r²SCAN+D3(BJ) run on KMgCdInSe2S2 (C2) finished: average high-frequency dielectric constant = 4.858, n_avg (long-wavelength limit, mean over directions) = 2.204
rVV10 run on As₃BrHg₂ (C2/c) finished: calculated direct gap Eg,dir = 1.159 eV
rev-vdW-DF2 run on tin selenide SnSe (Fmm2), at 3 GPa finished: DOS within ~0.2 eV of EF = 0.197 states/eV per atom, Fermi velocity averaged over the Fermi surface = 5.260 10⁵ m/s
HSE06 run on Y2IrPdC (P4/mmm) (remark: without LO-TO splitting) finished: highest-frequency Γ mode without LO–TO splitting = 909 1/cm
PBEsol run on ilmenite-type ZnSiO3 (R-3) finished: V/N = 9.0 Å^3/atom [experiment: ZnSiO3 (C2/c): volume = 11.05 Å³/atom (diffraction)]
PBEsol run on TaNiGa intermetallic (F4̄3m) finished: calculated bandgap = 0.29 eV
r2SCAN run on BaCaSiBi (Pmmm) finished: frequency of the lowest Γ-point optical mode (negative values denote imaginary frequencies) = -32.06 1/cm
r²SCAN+D3(BJ) run on lithium rhenium chloride Li₂ReCl₆ (R3̄) (remark: doubtful) finished: electron band mass = 2.51 mₑ
PBEsol run on BrF₄Li (I4̄) (remark: doubtful) finished: V/N = 16.2 Å^3/atom
r2SCAN run on Ba₂Rh₂Zn intermetallic (R3̄m) finished: frequency of the lowest Γ-point optical mode (negative values denote imaginary frequencies) = 26.98 1/cm
r²SCAN+rVV10 run on BaLiP (P63/mmc) finished: calculated bandgap = 1.32 eV
M08-HX run on Ga₂MnS₂Se₂ (P1) finished: maximum atom-resolved spin moment = 4.505 μB
PET-OMAD-S (machine-learned potential) run on ZrAl2Ge (I4/mmm) (remark: without LO-TO splitting) finished: highest-frequency Γ mode without LO–TO splitting = 314 1/cm
PET-OMAD-S+D3(BJ) (machine-learned potential) run on stannite Cu2HgSnSe4 (I-42m) finished: V/N = 23.3 Å^3/atom [experiment: volume = 24.25 Å³/atom (diffraction)]
rev-vdW-DF2 run on CdLaY intermetallic (Cmcm) (remark: doubtful: it includes the strain energy of another functional's geometry) finished: E_f = -0.23 eV atom⁻¹
r²SCAN+SOC run on CN₃TaW₃ (Pmm2) finished: DOS within ~0.2 eV of EF = 0.352 states/eV per atom
HSE06 run on Nb₃CuAu₂Zn₆ intermetallic (Cmmm), -3.6% uniaxial strain along [010] (remark: without LO-TO splitting) finished: highest-frequency Γ mode without LO–TO splitting = 241 1/cm
PBEsol run on Na2Ga2S3Se (C2) finished: ε(0) = 8.9
OFR2 run on ordered PtTe₀.₂₅S₀.₇₅ (Pm) (remark: doubtful: it includes the strain energy of another functional's geometry) finished: E_f = -0.19 eV atom⁻¹
optB86b-vdW run on hcp Ni (P6₃/mmc) finished: net magnetic moment μ = 0.60 μB per atom [experiment: Ni (phase not stated): saturation moment per atom = 0.62 μB (total moment, spin plus orbital)]
N12-SX run on CaYIr4 (F-43m) finished: calculated bandgap = 0.00 eV
PBEsol run on Pt2CuIn (Fm-3m) finished: DOS within ~0.2 eV of EF = 0.446 states/eV per atom, Fermi velocity averaged over the Fermi surface = 7.266 10⁵ m/s, Drude plasma energy ħω_p averaged over directions = 6.981 eV, ρ × λ (directional average) = 8.427 10⁻¹⁶ Ω m²
mBEEF run on hafnium gallium antimonide Hf₂GaSb₃ (P4̄m2) finished: DOS within ~0.2 eV of EF = 0.356 states/eV per atom
HSE06 run on ordered Zn₀.₇₅Cd₀.₂₅CN₂ (R3̄m) (remark: doubtful: it includes the strain energy of another functional's geometry) finished: energy of mixing ΔE_mix (reference states: CdCN₂ and ZnCN₂, both in space group R3̄m) = 14.71 meV per atom
PBEsol run on CsK2H6N3 (Cm) finished: E_f = -0.38 eV atom⁻¹
BEEF-vdW run on RbZn₅ intermetallic (P6/mmm) finished: V/N = 22.8 Å^3/atom
LDA run on yttrium nickel germanide YNi₂Ge (P6₃/mmc) finished: calculated bandgap = 0.00 eV
GLLB-SC run on S₂Sc₂Te (Immm) finished: electron band mass = 0.66 mₑ
CAM-B3LYP run on B7P2As3Sb2 (R3m) finished: calculated direct gap Eg,dir = 4.909 eV
DD-r²SCANH run on barium titanium niobium oxide BaTiNb₂O₈ (P3̄m1), +3% uniaxial strain along [11-20] finished: calculated bandgap = 5.65 eV
SCAN+rVV10 run on yttrium aluminum silicide Y₂AlSi₂ (Immm), -0.5% biaxial strain in the (001) plane finished: DOS within ~0.2 eV of EF = 0.445 states/eV per atom
Hartree-Fock run on ordered Sr₀.₅Ca₀.₅NbNO₂ (I4mm) finished: V/N = 14.6 Å^3/atom